Calculated properties

| compound | space group | case | theory | remark | result | lab value |
|---|---|---|---|---|---|---|
| Mg₃Te₂S | Cc | - | LDA | - | computed direct gap Eg,dir 2.258 eV | - |
| rutile SnO₂ | P4₂/mnm | under uniaxial strain of -0.8% in the [110] direction | HISS | - | computed direct gap Eg,dir 4.444 eV; energy relative to the unstrained structure 0.968 meV/atom; σ_uniaxial (tensile > 0) -3.311 GPa | unstrained SnO2 (rutile, P42/mnm): band gap = 3.5 eV |
| Rb₂MgI₃Cl | Immm | - | r²SCAN+D3(BJ)-ATM | - | formation energy per atom -1.86 eV/atom | - |
| WVN | P2/m | - | PBEsol | - | formation energy per atom -0.60 eV/atom | - |
| Ga₂Al₂As₃Sb | Cmm2 | under uniaxial strain of +3% in the [010] direction, other dimensions fixed | MACE-MPA-0 (machine-learned potential) | - | lowest ω_opt(Γ) (< 0 if imaginary) 71.88 cm-1 | - |
| tetragonal SrC2 | I4/mmm | -2.4% biaxial strain in the (110) plane | vdW-DF-cx | - | average volume per atom 18.1 A^3/atom | unstrained SrC2 (I4/mmm): volume = 19.09 Å³/atom (diffraction) |
| SiC | I2₁2₁2₁ | -0.5% (001) biaxial strain | HSE06 | - | computed band gap 0.17 eV | unstrained SiC (6H, P63mc): band gap = 3.02 eV (298 K) |
| magnesium indium tin arsenide (MgIn₂SnAs₄) | I4̄2m | ε_biax = +1.5% in the (001) plane, all other strains zero | PBEsol | without LO-TO splitting | top zone-centre optical mode 270 cm-1 | - |
| Cs₂Al₂Sb₂S | C2/m | - | r2SCAN | - | computed direct gap Eg,dir 1.331 eV | - |
| intermetallic ZrAuZn₂ | F4̄3m | - | r2SCAN | - | formation energy per atom -0.37 eV/atom | - |
| strontium palladium gold silicide (SrPdAuSi₂) | I4̄m2 | under uniaxial strain of +2.4% in the [110] direction | LDA (VWN) | - | density of states within about 0.2 eV of the Fermi energy 0.447 states/eV per atom | - |
| CdBe₄S₂Se₃ | Imm2 | - | PET-MAD-S 1.6 (machine-learned potential) | - | average volume per atom 17.9 A^3/atom | - |